Simulation summary

DFT-HSE06 gives SrMnO3 (strontium manganite) [R-3c, #167] (remark: not the ground state) a largest on-site spin moment of 2.675 μB. Experimentally, SrMnO3 (Pm-3m) has an ordered moment of 2.6 μB (for Mn, 77 K, neutron diffraction).
SCAN predicts that alpha-TeVO4 (+1.5% biaxial strain in the (100) plane) has a largest on-site spin moment of 1.037 μB.